Computed values

[LDA] MoIrSe₄ (#10) (remark: doubtful: it includes the strain energy of another functional's geometry): ΔE_f = -0.13 eV per atom
[MACE-MPA-0 (machine-learned potential)] Sr₂ZrHfO₆ (#99): ΔE_f = -3.44 eV per atom
[GW (G₀W₀@PBE)] tetragonal YOCl (#129): theoretical E_g (direct) = 6.832 eV
[PW91] HfSiO4 (I41/a), on the lattice of HfGeO4: theoretical E_g (direct) = 4.579 eV
[r²SCAN] Ge-IV, -3% (111) biaxial strain: DOS near E_F (about ±0.2 eV) = 0.164 states/eV per atom
[PET-OMAD-S (machine-learned potential)] tetragonal SrC₂, +3% uniaxial deformation along [110]: volume = 18.8 Å³ per atom; vs measured: unstrained SrC2 (I4/mmm): volume = 19.09 Å³/atom (diffraction)
[PET-OMat-S (machine-learned potential)] TiNb₅C₅ (#8): ΔE_f = -0.65 eV per atom
[PBEsol] HfTiSe₄ (#141) (remark: without LO-TO splitting): ω_max(Γ) = 366 cm-1
[SevenNet-0 (machine-learned potential)] Mn5FeSn2 (Amm2): ΔE_f = 0.12 eV per atom
[PBE] Al₄Sb₃As (#215): ΔE_f = -0.22 eV per atom
[optB86b-vdW] CuZr (#63), +3% (100) biaxial strain: DOS near E_F (about ±0.2 eV) = 1.050 states/eV per atom, mean carrier speed at the Fermi energy = 2.296 10⁵ m/s
[GW (G₀W₀@PBE)] cubic SrZrO₃: theoretical E_g (direct) = 5.184 eV
[PBE0] Cu2InGaO4 (P-3m1): theoretical E_g (direct) = 3.546 eV
[PBEsol] MgInAlO₄ (#160), at a pressure of 2 GPa: theoretical E_g (direct) = 2.911 eV
[PBEsol] hexagonal Rb3Sb (P63/mmc), -4.5% uniaxial strain along [1-100]: a-axis lattice constant = 6.112 Å, c = 11.19 Å, density ρ = 3.360 g/cm3, average nearest-neighbor distance = 3.623 Å, min. Rb–1NN distance = 3.529 Å, longest center-to-vertex distance in the Rb coordination polyhedron = 4.142 Å; vs measured: unstrained Rb3Sb (Na3As type, P63/mmc): a = 6.29, c = 11.17 Å; unstrained Rb3Sb (cubic): density = 3.64 g/cm³ (X-ray density)
[PET-OMat-S (machine-learned potential)] CsLaSn₂S₆ (#123): volume = 25.9 Å³ per atom